Computed values

When Cu1 K1 Mo1 N2 [P-4m2] is calculated with optB88-vdW (remark: doubtful), the electronic density of states near the Fermi level (within about 0.2 eV) is 0.574 states/eV per atom. We ran GLLB-SC on Sn2PtS5Se [P3m1] and found that its theoretical min. direct gap is 1.858 eV. We ran PBEsol on cubic PbZrO3 (remark: doubtful: it includes the strain energy of another functional's geometry) and found that its energy difference ΔE with respect to the Amm2 phase is 21.01 meV/atom. When Ag1 Mg1 P1 [P-62m] is calculated with PBE (remark: without LO-TO splitting), the highest phonon wavenumber at q = 0 (without LO–TO splitting) is 287 1/cm. We ran r2SCAN on Ba3Al2Si2 [Immm] (+0.5% biaxial strain in the (001) plane) and found that its distance from aluminum to the furthest atom in its first coordination sphere is 2.597 Å and its (001) out-of-plane strain is -0.326 %. When SnF2 [P42/mnm] is calculated with r2SCAN (remark: doubtful: it includes the strain energy of another functional's geometry), the energy difference ΔE with respect to the P212121 phase is 178.9 meV/atom. When GdRu4Ga8 [I4/mmm] is calculated with LDA (VWN), the magnetic moment is 0.5 μB per atom. When Al4 S1 Se2 Te1 [P3m1] is calculated with SevenNet-l3i5+D3(BJ) (machine-learned potential), the bulk modulus B_0 is 23 GPa. We ran SevenNet-l3i5 (machine-learned potential) on Al12 Nb1 Ta1 Ti2 [Pmmm] and found that its formation energy per atom is -0.4 eV per atom. We ran PET-OMat-S (machine-learned potential) on Pb8SnSiGe2 [I4/mmm] (remark: without LO-TO splitting) and found that its highest phonon wavenumber at q = 0 (without LO–TO splitting) is 129 1/cm. When Fe5 Mn2 [R-3m] (+4.5% strain applied along the [0001] axis) is calculated with LDA (remark: doubtful), the electronic density of states near the Fermi level (within about 0.2 eV) is 1.806 states/eV per atom. We ran r2SCAN on Ge2 Hf3 [P4/mbm] (biaxially strained by -3% in the (110) plane, cell otherwise fixed) and found that its electronic density of states near the Fermi level (within about 0.2 eV) is 0.590 states/eV per atom, its strain energy per atom is 37.08 meV/atom and its mean in-plane stress (negative in compression) is -11.36 GPa. When Ba1 Hf3 O9 Sr2 [P4/mmm] is calculated with PBEsol, the V/N is 14 Å³/atom. When α-NaVO3 is calculated with HSE06, the theoretical band gap is 4.8 eV. In experiments on it, the band gap is 3.1 eV (powder, 295 K, diffuse reflectance). When La1 Rh6 Sn4 Y1 [P6/mmm] is calculated with PET-OMat-S (machine-learned potential), the bulk modulus B_0 is 124 GPa. We ran PBE on C1 O6 Si2 [C222] and found that its formation energy per atom is -2.1 eV per atom.